MgC2O4 (P21/c, #14), calcium substitutional on magnesium, sublattice concentration 1/4 | DD-r2SCANH | calculated widest DOS gap near the Fermi level EF 7.354 eV | calculated HOMO-LUMO energy gap ΔEHL 7.354 eV
Al2In3As5 (I-4m2, #119), neutral vacant indium site (site 1 of 2), simulation box of 30 atoms | HSE06 | calculated widest DOS gap near the Fermi level EF 1.005 eV | calculated HOMO-LUMO energy gap ΔEHL 0.000 eV
K3B6O10Cl (R3m, #160), neutral vacant oxygen site (site 1 of 3), simulation box of 60 atoms | HSE06 | calculated widest DOS gap near the Fermi level EF 4.914 eV | calculated HOMO-LUMO energy gap ΔEHL 4.914 eV
Ru4Ge3Si3 (C2, #5) | HSE06 | calculated widest DOS gap near the Fermi level EF 0.788 eV | calculated HOMO-LUMO energy gap ΔEHL 0.788 eV
TlLiCs2Cl6 (Fm-3m, #225), neutral vacant chlorine site, simulation box of 30 atoms | HSE06 | calculated widest DOS gap near the Fermi level EF 2.028 eV | calculated HOMO-LUMO energy gap ΔEHL 0.753 eV | maximum atom-resolved spin moment 0.335 Bohr magnetons
ScY3O6 (R-3, #148) | HSE06 | calculated widest DOS gap near the Fermi level EF 6.199 eV | calculated HOMO-LUMO energy gap ΔEHL 6.199 eV
Sn2PbBaO6 (Pmm2, #25) | DD-PBE0 | calculated widest DOS gap near the Fermi level EF 3.065 eV | calculated HOMO-LUMO energy gap ΔEHL 3.065 eV
monoclinic LaTaO4 (P21/c) | r2SCAN+SOC | calculated widest DOS gap near the Fermi level EF 3.926 eV | calculated HOMO-LUMO energy gap ΔEHL 3.926 eV
Hg2BeTe3 (P1, #1) | HSE06 | calculated widest DOS gap near the Fermi level EF 0.819 eV | calculated HOMO-LUMO energy gap ΔEHL 0.819 eV
GaCu4La (F-43m, #216), nickel substitutional on copper, sublattice concentration 1/16 | HSE06 | calculated widest DOS gap near the Fermi level EF 0.265 eV | calculated HOMO-LUMO energy gap ΔEHL 0.000 eV
AlGa2InAs4 (I-4, #82) | DSH | calculated widest DOS gap near the Fermi level EF 1.643 eV | calculated HOMO-LUMO energy gap ΔEHL 1.643 eV
cubic perovskite URbO3, potassium substitutional on rubidium, sublattice concentration 1/7 | PBEsol | calculated widest DOS gap near the Fermi level EF 2.101 eV | calculated HOMO-LUMO energy gap ΔEHL 0.294 eV
Sr2TaNO3 (Cmcm), P substituting for N, 25% P | r²SCAN | calculated widest DOS gap near the Fermi level EF 0.828 eV | calculated HOMO-LUMO energy gap ΔEHL 0.828 eV
SnCuY3SeS6 (P1, #1), near configuration | DD-r2SCANH+SOC | calculated widest DOS gap near the Fermi level EF 2.728 eV | calculated HOMO-LUMO energy gap ΔEHL 2.728 eV
clinopyroxene MgGeO3 (C2/c, #15), lead substitutional on magnesium (site 1 of 2), with 8.33% lead | MS0 | calculated widest DOS gap near the Fermi level EF 2.067 eV | calculated HOMO-LUMO energy gap ΔEHL 2.067 eV [observed: undoped MgGeO3 (Pbca): optical gap 5.68 eV (polycrystal, 295 K, diffuse reflectance)]
Zn8CdMgTe10 (P1, #1) | HSE06 | calculated widest DOS gap near the Fermi level EF 2.101 eV | calculated HOMO-LUMO energy gap ΔEHL 2.101 eV
stannite-type InZn2CuS4, cadmium substitutional on zinc, with 25% cadmium | HSE06 | calculated widest DOS gap near the Fermi level EF 1.911 eV | calculated HOMO-LUMO energy gap ΔEHL 1.911 eV
Li2MgCoF6 (R3), Pb substituting for Li (6-fold site), 1 in 8 | SOGGA11-X (remark: doubtful) | calculated widest DOS gap near the Fermi level EF 3.813 eV
SnCa2Se4 (Pbam, #55) | r²SCAN | calculated widest DOS gap near the Fermi level EF 0.819 eV | calculated HOMO-LUMO energy gap ΔEHL 0.457 eV
brownmillerite-type In2Sr2O5 | LDA | calculated widest DOS gap near the Fermi level EF 0.933 eV | calculated HOMO-LUMO energy gap ΔEHL 0.933 eV
stannite HgCu2GeS4, molybdenum substitutional on germanium, sublattice concentration 1/5 | HSEsol (remark: doubtful) | calculated widest DOS gap near the Fermi level EF 0.737 eV [observed: undoped HgCu2GeS4 (high-temperature orthorhombic, Pmn21): band gap 1.6 eV]
Si20C19Br (P3m1) | HSE06 | calculated widest DOS gap near the Fermi level EF 0.531 eV | calculated HOMO-LUMO energy gap ΔEHL 0.000 eV
Ac2MgO4 (I4/mmm, #139), neutral vacant actinium site, simulation box of 35 atoms | r²SCAN | calculated widest DOS gap near the Fermi level EF 3.695 eV | calculated HOMO-LUMO energy gap ΔEHL 0.000 eV
FrLiPo (P4/nmm) | RS-DDH | calculated widest DOS gap near the Fermi level EF 2.170 eV | calculated HOMO-LUMO energy gap ΔEHL 2.170 eV